Calculated properties

1. trigonal S4SnTi (P-3m1, No. 164), under biaxial strain of -1.6% in the (0001) plane: SevenNet-0+D3(BJ) (machine-learned potential) (remark: without LO-TO splitting) highest zone-center phonon 355 cm⁻¹
2. CuInS2 (P3m1): DFT-PBE (remark: without LO-TO splitting) highest zone-center phonon 313 cm⁻¹; vs lab value: CuInS2 (I-42d): highest zone-centre phonon = 328 cm⁻¹ (infrared spectroscopy)
3. ZnInAlO4 (R3m): PBEsol+U (remark: without LO-TO splitting) highest zone-center phonon 677 cm⁻¹
4. tetragonal N8Si5Zr (I-4, No. 82): DFT-PBEsol (remark: without LO-TO splitting) highest zone-center phonon 962 cm⁻¹
5. orthorhombic NaO8Ta3 (Pmmn, No. 59): SevenNet-0+D3(BJ) (machine-learned potential) (remark: without LO-TO splitting) highest zone-center phonon 977 cm⁻¹
6. R8 silicon, under uniaxial strain of -0.5% in the [0001] direction: Stillinger-Weber (force field) (remark: without LO-TO splitting) highest zone-center phonon 538 cm⁻¹; vs lab value: unstrained Si (diamond cubic, Fd-3m): highest zone-centre phonon = 520 cm⁻¹ (single crystal, micro-Raman)
7. orthorhombic TiW (Cmmm, No. 65): DFT-PBE (remark: without LO-TO splitting) highest zone-center phonon 230 cm⁻¹
8. tellurium-I, under biaxial strain of +0.75% in the (0001) plane: PBE+D3(BJ) (remark: without LO-TO splitting) highest zone-center phonon 128 cm⁻¹; vs lab value: unstrained Te (P3221): highest zone-centre phonon = 142 cm⁻¹ (Raman)
9. rhombohedral Al4As4GaP (R3m, No. 160): DFT-PBEsol (remark: without LO-TO splitting) highest zone-center phonon 435 cm⁻¹
10. tetragonal BrCs2I5Pb (I4mm, No. 107): PET-OMAD-S (machine-learned potential) (remark: without LO-TO splitting) highest zone-center phonon 133 cm⁻¹
11. otavite (cadmium carbonate) (R-3c, No. 167), under biaxial strain of -3.6% in the (10-10) plane: DFT-PBE (remark: without LO-TO splitting) highest zone-center phonon 1376 cm⁻¹; vs lab value: unstrained CdCO3 (R-3c): highest zone-centre phonon = 1393 cm⁻¹ (powder, Raman at ambient conditions)
12. cubic Ta2Zr (Fd-3m, No. 227): DFT (r2SCAN) (remark: without LO-TO splitting) highest zone-center phonon 216 cm⁻¹
13. PtPdSi (F-43m), -3% uniaxial strain along [001]: DFT (r2SCAN) (remark: without LO-TO splitting) highest zone-center phonon 331 cm⁻¹
14. Br2Ca2CuO2, sheet: DFT-PBEsol (remark: without LO-TO splitting) highest zone-center phonon 631 cm⁻¹
15. tetragonal Be3S2Se2Zn (I4/mmm, No. 139): PET-OMAD-S (machine-learned potential) (remark: without LO-TO splitting) highest zone-center phonon 373 cm⁻¹
16. orthorhombic AlGaSb3Tl (Imm2, No. 44): SevenNet-0 (machine-learned potential) (remark: without LO-TO splitting) highest zone-center phonon 289 cm⁻¹